{"compound": "K₂OsO₄", "space_group": "No. 12", "method": "DFT-r2SCAN", "volume per atom [Å³/atom]": 18.1}
{"compound": "Nb₃AlB₈", "space_group": "No. 191", "method": "DFT-r2SCAN", "volume per atom [Å³/atom]": 9.1}
{"compound": "C₁₄H₁₆N₂", "space_group": "No. 14", "method": "r²SCAN+rVV10", "volume per atom [Å³/atom]": 8.4}
{"compound": "C₁₆H₂₈O₂S₂Si₄", "space_group": "No. 2", "method": "r²SCAN+rVV10", "volume per atom [Å³/atom]": 10.4}
{"compound": "Y5Si4", "space_group": "P21/c", "method": "DFT-r2SCAN", "volume per atom [Å³/atom]": 23.4}
{"compound": "CrMn₂GaN", "space_group": "No. 123", "method": "DFT-r2SCAN", "volume per atom [Å³/atom]": 12.4}
{"compound": "Sc₃AuGe₃", "space_group": "No. 12", "method": "DFT-r2SCAN", "volume per atom [Å³/atom]": 18.9}
{"compound": "Y₃CoGe₇", "space_group": "No. 38", "method": "DFT-r2SCAN", "volume per atom [Å³/atom]": 19.3}
{"compound": "Y4MnGe8", "space_group": "Pmm2", "method": "DFT-r2SCAN", "volume per atom [Å³/atom]": 20.8}
{"compound": "Sr₂YRh₉", "space_group": "No. 166", "method": "DFT-r2SCAN", "volume per atom [Å³/atom]": 17.9}
{"compound": "Mg₃W₂Al₁₈", "space_group": "No. 227", "method": "DFT-r2SCAN", "volume per atom [Å³/atom]": 16.8}
{"compound": "NaAgMg₂Br₆", "space_group": "No. 15", "method": "r²SCAN+rVV10", "volume per atom [Å³/atom]": 29.1}
{"compound": "LaRhAsF", "space_group": "No. 129", "method": "DFT-r2SCAN", "volume per atom [Å³/atom]": 17.8}
{"compound": "Ca₃Ga₈", "space_group": "No. 71", "method": "DFT-r2SCAN", "volume per atom [Å³/atom]": 21.3}
{"compound": "Sc3Zr2In4", "space_group": "C2/m", "method": "DFT-r2SCAN", "volume per atom [Å³/atom]": 22.6}
{"compound": "LiRhF₅", "space_group": "No. 15", "method": "DFT-r2SCAN", "volume per atom [Å³/atom]": 12.5}
{"compound": "RbGdMnSe3", "space_group": "Cmcm", "method": "r²SCAN+rVV10", "volume per atom [Å³/atom]": 29.0}
{"compound": "LiLuCu₂As₂", "space_group": "No. 164", "method": "DFT-r2SCAN", "volume per atom [Å³/atom]": 15.9}
{"compound": "Cs3Rb2NaAs2", "space_group": "P3m1", "method": "r²SCAN+rVV10", "volume per atom [Å³/atom]": 42.6}
{"compound": "Mg2Hf", "space_group": "I4/mmm", "method": "DFT-r2SCAN", "volume per atom [Å³/atom]": 21.7}
{"compound": "Sn₂BrCl₃", "space_group": "No. 12", "method": "r²SCAN+rVV10", "volume per atom [Å³/atom]": 31.4}
{"compound": "Cs₂PaI₅Cl", "space_group": "No. 107", "method": "r²SCAN+rVV10", "volume per atom [Å³/atom]": 44.7}
{"compound": "La4SbTe3", "space_group": "Cmmm", "method": "r²SCAN+rVV10", "volume per atom [Å³/atom]": 34.0}
{"compound": "NiAs-type CrSb", "measured": "volume 19.88 Å³/atom (diffraction)", "method": "DFT-r2SCAN", "volume per atom [Å³/atom]": 20.9}